First-principles data

Formula & Symmetry & System & measured & Theory & Volume [Å³ per atom] \\
\hline
orthorhombic MgZn$_2$SeTe$_2$ & Imm2, No. 44 & -0.8% isotropic strain within the (001) plane & - & PET-OMat-S+D3(BJ) (machine-learned potential) & 27.4 \\
tetragonal MgSn$_4$SeTe$_4$ & I4mm, No. 107 & - & - & PET-MAD-S 1.6 (machine-learned potential) & 30.5 \\
orthorhombic ordered Zr$_{0.5}$Ti$_{0.5}$Si & Pmn2$_1$, No. 31 & -0.8% isotropic strain within the (010) plane & - & GGA-PBE & 16.2 \\
In8PAs7 & I-42m & at 0.5 GPa & - & GGA-PBEsol & 27.6 \\
tetragonal SrAu$_2$As$_2$ & P4/nmm, No. 129 & - & - & GGA-PBE & 22.8 \\
rhombohedral Hf$_2$Pb$_3$C$_3$Sn$_2$ & R3m, No. 160 & - & - & AM05 & 21.1 \\
rutile GeO2 & P42/mnm & at 5 GPa & GeO2 (P42/mnm) at ambient pressure: volume = 9.23 Å³/atom (diffraction) & r2SCAN meta-GGA & 9.1 \\
cubic Ba$_2$AlTaO$_6$ & Fm-3m, No. 225 & initialized in the R-3 phase & - & RPBE & 13.3 \\
hexagonal SbAgSn$_2$Al$_2$ & P-6m2, No. 187 & - & - & GGA-PBEsol & 22.0 \\
tetragonal CoNiSi$_4$ & P4/mmm, No. 123 & ε_[100] = -1.5%, uniaxial & - & GGA-PBE & 12.9 \\
AlAs & - & - & volume = 22.67 Å³/atom (diffraction) & RPBE & 24.4 \\
orthorhombic PbGe$_2$SiO$_8$ & Cmmm, No. 65 & - & - & r2SCAN meta-GGA & 10.1 \\
monoclinic ordered Hf$_{0.125}$Ti$_{0.875}$Si & Pm, No. 6 & -4.5% isotropic strain within the (001) plane & - & PET-OMat-S (machine-learned potential) & 14.6 \\
hexagonal Pd$_6$Ge$_2$Si & P-62m, No. 189 & +1.2% isotropic strain within the (0001) plane & - & PET-MAD-S 1.6 (machine-learned potential) & 14.7 \\
CaZn3O4 & I-42m & - & - & r2SCAN meta-GGA & 13.0 \\
hexagonal Li$_3$As & P6$_3$/mmc, No. 194 & - & volume = 16.27 Å³/atom (diffraction) & MACE-MPA-0 (machine-learned potential) & 16.3 \\
monoclinic Mg$_4$ZnCdO$_6$ & Pm, No. 6 & - & - & GGA-PBEsol & 10.1 \\
GeSi3 & R-3m & - & - & r2SCAN meta-GGA & 20.7 \\
CaPb2 & P63/mmc & - & - & GGA-PBE & 32.9 \\
36R-ZnS & R3m, No. 160 & - & ZnS (P63mc): volume = 19.81 Å³/atom (diffraction) & Stillinger-Weber (force field) & 19.7 \\
Pt10In2CS & Pmmm & at 6 GPa & - & GGA-PBE & 15.3 \\
monoclinic NaBiTi$_2$O$_6$ & C2/m, No. 12 & -1% isotropic strain within the (100) plane & - & GGA-PBE & 15.6 \\
monoclinic ordered Hg$_{0.375}$Zn$_{0.625}$Se & Pm, No. 6 & +2% isotropic strain within the (001) plane & - & Stillinger-Weber (force field) & 25.2 \\
trigonal Sr$_3$SiSe & P3m1, No. 156 & - & - & MACE-MPA-0 (machine-learned potential) & 35.3 \\